Calculated properties

Q: What does PBEsol give for monoclinic LiSbTe₂ in No. 12?
A: The lattice constant a is 7.385 Å, the lattice constant b is 4.263 Å, the lattice constant c is 6.973 Å, the density is 5.808 g/cm³ and the mean distance to the nearest neighbour is 2.992 Å.

Q: What does PBEsol give for hexagonal ordered InGa₀.₅Al₀.₅O₃ in No. 187 (+0.5% biaxial strain in the (0001) plane)?
A: The lattice constant a is 3.310 Å, the lattice constant c is 11.93 Å, the density is 6.197 g/cm³, the mean distance to the nearest neighbour is 1.965 Å, the shortest distance from In to its first shell of neighbours is 2.186 Å and the longest distance from In to its first shell of neighbours is 2.187 Å.

Q: What does r2SCAN give for monoclinic ordered Ga₀.₇₅Al₀.₂₅P₀.₂₅As₀.₇₅ in No. 8 (+2.4% biaxial strain in the (010) plane)?
A: The lattice constant a is 13.48 Å, the lattice constant b is 3.928 Å, the lattice constant c is 7.039 Å, the density is 4.451 g/cm³, the mean distance to the nearest neighbour is 2.436 Å and the shortest distance from As to its first shell of neighbours is 2.453 Å.

Q: What does PBE give for hexagonal manganese monotelluride (remark: not the ground state)?
A: The lattice constant a is 4.223 Å, the lattice constant c is 5.912 Å, the density is 6.639 g/cm³ and the mean distance to the nearest neighbour is 2.851 Å.
When it is measured, a = 4.143 Å (α, NiAs type, 293 K) and the density is 6 g/cm³ (hexagonal, 298 K).

Q: What does PBE give for In3GaAlSb5 in Cm (+1% uniaxial strain along [100])?
A: The lattice constant a is 15.33 Å, the lattice constant b is 4.565 Å, the lattice constant c is 11.21 Å, the density is 5.126 g/cm³, the mean distance to the nearest neighbour is 2.755 Å and the shortest distance from Ga to its first shell of neighbours is 2.712 Å.

Task: estimate the PBEsol result for monoclinic molybdenum carbide (Mo₆C₅) in No. 12 (+1% uniaxial strain along [100]).
Answer: lattice constant a 5.358 Å, lattice constant b 9.202 Å, lattice constant c 5.257 Å, density 8.653 g/cm³, mean distance to the nearest neighbour 2.069 Å and shortest distance from C to its first shell of neighbours 1.997 Å

Q: What does PBE give for tetrataenite (NiFe) (+0.5% biaxial strain in the (001) plane)?
A: The lattice constant a is 2.527 Å, the lattice constant c is 3.559 Å, the density is 8.369 g/cm³, the mean distance to the nearest neighbour is 2.522 Å, the shortest distance from Ni to its first shell of neighbours is 2.522 Å and the longest distance from Ni to its first shell of neighbours is 2.527 Å.
Experimentally, unstrained NiFe (tetrataenite, P4/mmm) has a density of 8.28 g/cm³. Experimentally, unstrained NiFe (tetrataenite, tetraauricupride type, P4/mmm) has a = 2.533, c = 3.582 Å (primitive tetragonal cell, Z=1).

Task: estimate the r2SCAN result for orthorhombic Si₈CGe₇ in No. 38 (+1% uniaxial strain along [100]).
Answer: lattice constant a 3.860 Å, lattice constant b 15.24 Å, lattice constant c 10.74 Å, density 3.915 g/cm³, mean distance to the nearest neighbour 2.274 Å and shortest distance from Si to its first shell of neighbours 1.941 Å

Task: estimate the PBEsol result for hexagonal lithium sodium copper selenide (LiNa₂CuSe₂) in No. 187 (-0.5% biaxial strain in the (0001) plane).
Answer: lattice constant a 4.134 Å, lattice constant c 7.941 Å, density 3.877 g/cm³, mean distance to the nearest neighbour 2.622 Å, shortest distance from Na to its first shell of neighbours 3.092 Å and longest distance from Na to its first shell of neighbours 3.118 Å

Q: What does PBEsol give for PbRuP2 in R3m (at 4 GPa)?
A: The lattice constant a is 3.828 Å, the lattice constant c is 19.87 Å, the density is 7.315 g/cm³, the mean distance to the nearest neighbour is 2.318 Å, the shortest distance from P to its first shell of neighbours is 2.212 Å and the longest distance from P to its first shell of neighbours is 2.243 Å.

Q: What does PBEsol give for hexagonal intermetallic Hf₇V in No. 187 (+2% biaxial strain in the (0001) plane) (remark: doubtful)?
A: The lattice constant a is 3.205 Å, the lattice constant c is 19.04 Å, the density is 12.75 g/cm³, the mean distance to the nearest neighbour is 2.969 Å, the shortest distance from V to its first shell of neighbours is 2.776 Å and the longest distance from V to its first shell of neighbours is 3.205 Å.

Task: estimate the r2SCAN result for trigonal intermetallic MoRu₂Pt₂Al₄ in No. 156.
Answer: lattice constant a 4.057 Å, lattice constant c 10.80 Å, density 8.588 g/cm³ and mean distance to the nearest neighbour 2.491 Å

Task: estimate the PBEsol result for low-temperature Ni₃Sn₂ (-1% biaxial strain in the (001) plane).
Answer: lattice constant a 6.989 Å, lattice constant b 5.096 Å, lattice constant c 8.139 Å, density 9.475 g/cm³, mean distance to the nearest neighbour 2.498 Å and shortest distance from Ni to its first shell of neighbours 2.459 Å
Experiment gives Ni3Sn2 (Pnma) a = 7.121, b = 5.193, c = 8.145 Å (powder XRD, on the paper's own axes).

Q: What does PBE+U give for cubic chromium cadmium oxide (Cr₇CdO₁₂) in No. 204?
A: The lattice constant a is 7.476 Å.

Task: estimate the r2SCAN result for tetragonal BaPbZrSnO₆ in No. 99 (at 5 GPa).
Answer: lattice constant a 4.117 Å, lattice constant c 8.195 Å, density 7.775 g/cm³, mean distance to the nearest neighbour 2.185 Å and mean distance from the Sn site to its 6 nearest neighbours 2.044 Å

Task: estimate the PBE result for orthorhombic intermetallic W₂Ag in No. 69 (-0.75% uniaxial strain along [100]).
Answer: lattice constant a 3.172 Å, lattice constant b 4.437 Å, lattice constant c 14.14 Å, density 15.87 g/cm³, mean distance to the nearest neighbour 2.722 Å and shortest distance from W to its first shell of neighbours 2.719 Å

Task: estimate the PBE result for hexagonal TiAs (titanium monoarsenide) in No. 194 (-2% biaxial strain in the (0001) plane).
Answer: lattice constant a 3.578 Å, lattice constant c 12.32 Å, density 5.969 g/cm³, mean distance to the nearest neighbour 2.551 Å, shortest distance from As to its first shell of neighbours 2.524 Å and longest distance from As to its first shell of neighbours 2.632 Å
In experiments on unstrained TiAs (B_i, P63/mmc), a = 3.64, c = 12.05 Å.

Task: estimate the PBE+U result for orthorhombic strontium lanthanum iron oxide (SrLaFe₃O₇) in No. 35.
Answer: lattice constant a 11.57 Å, lattice constant b 11.62 Å and lattice constant c 5.435 Å

Task: estimate the LDA result for trigonal BAl₅N₅P in No. 156 (+2.4% uniaxial strain along [0001]).
Answer: lattice constant a 3.095 Å, lattice constant c 15.54 Å, density 3.178 g/cm³, mean distance to the nearest neighbour 1.846 Å, shortest distance from B to its first shell of neighbours 1.592 Å and longest distance from B to its first shell of neighbours 1.592 Å

Q: What does PBE+U give for orthorhombic europium zinc chloride (EuZnCl₄) in No. 52?
A: The lattice constant a is 7.155 Å, the lattice constant b is 9.595 Å and the lattice constant c is 9.412 Å.

Task: estimate the PBEsol result for rhombohedral lithium cobalt niobium oxide (Li₂Co₃NbO₈) in No. 166.
Answer: lattice constant a 5.769 Å, lattice constant c 13.80 Å, density 5.155 g/cm³ and mean distance to the nearest neighbour 1.905 Å

Q: What does PBEsol give for cubic strontium difluoride?
A: The lattice constant a is 5.757 Å, the density is 4.372 g/cm³ and the mean distance to the nearest neighbour is 2.493 Å.
Measurements on it find a = 5.8 Å and a density of 4.277 g/cm³ (cubic, single crystal, 300 K).

Q: What does PBE give for monoclinic B₆AlSb₇ in No. 8 (-2.4% uniaxial strain along [100])?
A: The lattice constant a is 16.36 Å, the lattice constant b is 3.837 Å, the lattice constant c is 9.399 Å, the density is 5.702 g/cm³, the mean distance to the nearest neighbour is 2.307 Å and the shortest distance from Sb to its first shell of neighbours is 2.283 Å.

Q: What does PBEsol give for cubic LaPbAlTiO₆ in No. 216?
A: The lattice constant a is 7.692 Å, the density is 7.545 g/cm³ and the mean distance to the nearest neighbour is 2.068 Å.